First-principles data

Crystal	Space group	System	Theory	Remark	Result	experiment
rhombohedral Mo3N2	R-3m	-	r²SCAN+rVV10	-	formation enthalpy -0.5 eV atom⁻¹	-
tetragonal KCuO	I4/mmm	(001) in-plane biaxial strain of +3%	HSE06	-	lattice constant a 9.641 angstrom; c 5.403 angstrom; density 3.139 g/cc; average nearest-neighbor distance ⟨dNN⟩ 2.137 angstrom; shortest Cu–neighbor distance in the first coordination shell 1.837 angstrom; longest Cu bond length in the first coordination shell 1.837 angstrom	unstrained KCuO (I4/mmm): a = 9.35, c = 5.44 Å (diffraction); unstrained KCuO (KAgO type, I-4m2): density 3.32 g/cm³ (X-ray density)
ZnSiSe3	R-3	-	rVV10	-	harmonic average of the effective mass of holes over crystal directions 0.340 m_e; G_VRH 16.71 GPa; E_VRH 44.33 GPa; elastic constant C11 132.1 GPa; elastic constant C12 52.70 GPa; elastic constant C13 13.68 GPa	-
MgCdTe2	R3m	-1% uniaxial strain along [0001]	PET-OMAD-S (machine-learned potential)	-	volume per atom 34 Å³/atom	-
rhombohedral Be2Zn3SSe4	R3m	pressure: 4 GPa	r²SCAN0	-	calculated bandgap energy 4.1 eV	-
orthorhombic ordered Ba0.5Sr0.5Zn2	Imm2	-	GGA-PBEsol	-	electrical resistivity at 300 K 64 uOhm cm	-
MgV2O6	C2/m	-3.6% uniaxial strain along [100]	GGA-PBEsol	-	directionally averaged long-wavelength refractive index 2.057	-
hexagonal ordered Y2In0.5Al0.5	P-6m2	-	r²SCAN+SOC	-	DOS within ~0.2 eV of EF 1.232 states/eV per atom	-
Al4As3Sb	P3m1	on the lattice of Ga4As3Sb	r²SCAN	-	average nearest-neighbor distance ⟨dNN⟩ 2.481 angstrom; ⟨dNN⟩ (Al site, 4-fold coordination) 2.509 angstrom	-
trigonal B3PAsSb	P3m1	-	PET-MAD-S 1.6 (machine-learned potential)	without LO-TO splitting	ω_max(Γ) 790 1/cm	-
trigonal TaNbSi2C4	P3m1	-	PBEsol+DMFT	-	maximum long-time d-shell magnetic moment in the paramagnetic phase 0.087 μB; maximum instantaneous local moment of a d shell 1.620 μB; quasiparticle mass renormalization 1.034	-
cubic Cu2In	Fd-3m	-	r²SCAN+rVV10	-	DOS within ~0.2 eV of EF 0.219 states/eV per atom	-
hexagonal YAg2Al	P63/mmc	-	GGA-PBEsol	-	DOS within ~0.2 eV of EF 0.555 states/eV per atom	-
PtAlGe	F-43m	-	r²SCAN	-	volume per atom 17 Å³/atom	-
tetragonal Ir4PdAuZn6	I4/mmm	uniaxial strain ∥ [001]: -1%	r²SCAN	-	DOS within ~0.4 eV of EF 0.424 states/eV per atom; total energy per atom referenced to zero strain 0.627 meV atom⁻¹; axial stress under uniaxial loading (tensile positive) -1.540 GPa	-
Sn2Si3C4Ge	I-4m2	-	HSE06	-	DOS within ~0.2 eV of EF 0.076 states/eV per atom	-